Calculated properties

| compound | space group | experiment | method | V/N [Å^3/atom] |
|---|---|---|---|---|
| Cu4Si | I4/m | - | DFT (r2SCAN) | 11.6 |
| rhombohedral Pt3Au2 | R-3m, no. 166 | - | DFT (PBEsol) | 15.7 |
| cubic CoPt3Al4 | Im-3m, no. 229 | - | DFT (PBEsol) | 13.7 |
| tetragonal ScHfRuCo | P4mm, no. 99 | - | DFT (r2SCAN) | 16.2 |
| NiAs-type titanium monoselenide | - | volume 17.06 Å³/atom (diffraction) | DFT (r2SCAN) | 17.2 |
| Mg3PdCu | Cmcm | - | PET-OMat-S (machine-learned potential) | 17.2 |
| tetragonal TaNbCrRu | P4mm, no. 99 | - | DFT (PBEsol) | 14.9 |
| double perovskite Sr2YSbO6 | - | - | hybrid DFT (HSE06) | 14.0 |